First-principles data

At the HSE level, tetragonal Sc2RuMg (P4/mmm, tetragonal) (under an applied pressure of 1.5 GPa) shows a volume of 19.8 Å³/atom.
According to r2SCAN+D3(BJ), monoclinic Sb4Se4TeS (P2/m, monoclinic) (-1.5% biaxial strain in (001), no Poisson relaxation) (remark: without LO-TO splitting) has a top optical phonon of 216 cm-1.
At the optB88-vdW level, tetragonal Nb7Cu (P4/mmm, tetragonal) (remark: doubtful: the average over energy may be far from the value at the Fermi level itself, and can even change the other way) shows a density of states within about 0.2 eV of the Fermi level of 1.038 states/eV per atom.
According to GGA-PBEsol, triclinic NaS (P-1, triclinic) (at the lattice parameters of NaSe) has a static permittivity of 9.0.
At the HSE level, monoclinic ZnCd2C3N6 (C2/m, monoclinic) (under an applied pressure of 16 GPa) (remark: without LO-TO splitting) shows a top optical phonon of 2172 cm-1.
At the HSE level, orthorhombic La4PtIn3 (Pmm2, orthorhombic) shows a volume of 30.9 Å³/atom.
According to r²SCAN, InGa3As3N (Pm) (+1.2% uniaxial strain along [001]) has an energy relative to the unstrained cell of 1.174 meV/atom and a uniaxial stress, positive in tension of 1.518 GPa.
According to GGA-PBEsol, monoclinic SiC3O8 (C2, monoclinic) has a longitudinal speed of sound in a polycrystal of 8.245 km/s, a transverse speed of sound in a polycrystal of 5.412 km/s and an elastic Debye temperature of 859.2 K.
At the r²SCAN level, Zn4Se3Te (I-42m) shows a volume of 24.1 Å³/atom.
At the PBEsol+U level, cubic LiAg3TiS4 (P-43m, cubic) shows a highest zone-centre vibration of the computed cell of 360.9 cm⁻¹, a Poisson's ratio (Hill average) of 0.345, a longitudinal speed of sound in a polycrystal of 3.597 km/s, a transverse speed of sound in a polycrystal of 1.749 km/s and an elastic Debye temperature of 207.6 K.
At the rigid-ion Morse (force field) level, Mg2GeO4 (P-3m1) shows an elastic constant C44 of 53.78 GPa, a highest zone-centre vibration of the computed cell of 882.5 cm⁻¹, a Poisson's ratio (Hill average) of 0.307, a longitudinal speed of sound in a polycrystal of 6.684 km/s, a transverse speed of sound in a polycrystal of 3.529 km/s and an elastic Debye temperature of 521.8 K. Experiment gives Mg2GeO4 (olivine structure, Pnma) a longitudinal speed of sound of 7.4 km/s (polycrystal, bulk density 3.97 g/cm3) and a transverse speed of sound of 4.4 km/s (polycrystal, bulk density 4.028 g/cm3).
According to r²SCAN, Ti3N4 (C2/m) has a density of 4.440 g/cm³, a mean distance to the nearest neighbour of 2.005 Å, a lattice constant a of 9.861 Å, a lattice constant b of 2.977 Å, a lattice constant c of 5.244 Å and a β of the conventional cell of 104.1 °.
At the vdW-DF-cx level, tetragonal VMn2 (I4/mmm, tetragonal) (remark: without LO-TO splitting) shows a top optical phonon of 345 cm-1.
At the r²SCAN level, monoclinic GdTaO4 (P2/c, monoclinic) (biaxial ε∥ = -2%, (001) plane) shows a lowest optical phonon at the zone centre (negative if imaginary) of 110.2 cm⁻¹.
According to optB86b-vdW, orthorhombic Y2PtCuAl4 (Amm2, orthorhombic) has a density of states within about 0.2 eV of the Fermi level of 0.283 states/eV per atom.
According to DFT-LDA, cubic NbAgCo4 (F-43m, cubic) (remark: doubtful: it includes the strain energy of another functional's geometry) has an energy of formation of -0.05 eV/atom.
At the HSE level, orthorhombic ordered Si0.5Sn0.5 (I212121, orthorhombic) shows a calculated smallest direct gap of 0.785 eV.
At the GGA-PBEsol level, zinc-blende GaSb (F-43m, cubic) (under an applied pressure of 3 GPa) (remark: without LO-TO splitting) shows a top optical phonon of 237 cm-1. In the lab, GaSb (F-43m) shows a highest zone-centre phonon of 226 cm⁻¹ (by Raman scattering, on a bulk sample).
According to HSE06+D3(BJ), tetragonal Ga4BiSb3 (I4mm, tetragonal) has a lowest optical phonon at the zone centre (negative if imaginary) of 57.56 cm⁻¹.
At the PET-MAD-S 1.6 (machine-learned potential) level, tetragonal AgGa2AsTe2 (I-4m2, tetragonal) shows a lowest optical phonon at the zone centre (negative if imaginary) of 37.17 cm⁻¹, a mean lattice thermal conductivity at 300 K of 3.152 W/(m K), a lattice thermal conductivity across the c axis at 300 K of 3.751 W/(m K) and a mean lattice thermal conductivity at 300 K with a single isotope of each element of 3.188 W/(m K).
According to DD-RSH-CAM, orthorhombic Ca3MgO4 (Cmmm, orthorhombic) (+0.8% uniaxial deformation along [001]) has a calculated smallest direct gap of 7.312 eV.
According to optPBE-vdW, monoclinic SrAg2GaSn (C2, monoclinic) has a volume of 24.5 Å³/atom.
At the GGA-PBEsol level, rhombohedral HgMg2S2Se (R3m, rhombohedral) (remark: doubtful) shows a mean electronic relative permittivity of 6.401 and a long-wavelength refractive index (mean over directions) of 2.530.
According to GGA-PBEsol, tetragonal SrMg2Sn2 (I4/mmm, tetragonal) has a lowest optical phonon at the zone centre (negative if imaginary) of 34.39 cm⁻¹.
At the vdW-DF-cx level, orthorhombic Ca3YLu2Ir6 (Cmmm, orthorhombic) (remark: doubtful: it includes the strain energy of another functional's geometry) shows an energy of formation of -0.54 eV/atom.
At the r²SCAN level, periclase (MgO) (+1.6% [110] uniaxial strain, lateral dimensions fixed) shows an energy relative to the unstrained cell of 2.572 meV/atom and a uniaxial stress, positive in tension of 5.464 GPa.
At the HSE level, orthorhombic Nb5Ni (Cmmm, orthorhombic) (biaxial ε∥ = -1%, (001) plane) shows a calculated band gap of 0.00 eV.
According to r²SCAN, gamma-Ge3N4 (under an applied pressure of 2.5 GPa) has a volume of 9.8 Å³/atom.
According to r²SCAN, cubic HfPdCuIn (F-43m, cubic) (biaxial ε∥ = +1.5%, (110) plane) has a volume of 17.1 Å³/atom.
According to SevenNet-l3i5 (machine-learned potential), tetragonal ScTiZr6Cu4 (I4mm, tetragonal) (biaxial ε∥ = +1.2%, (001) plane) has a volume of 19.0 Å³/atom.
According to GGA-PBEsol, TaNbVN3 (P3) has a phonon-limited resistivity at 300 K of 24.8 μΩ cm.
According to LDA (VWN), monoclinic VTaGe4 (C2/m, monoclinic) (under an applied pressure of 10 GPa) has a density of states within about 0.2 eV of the Fermi level of 0.334 states/eV per atom.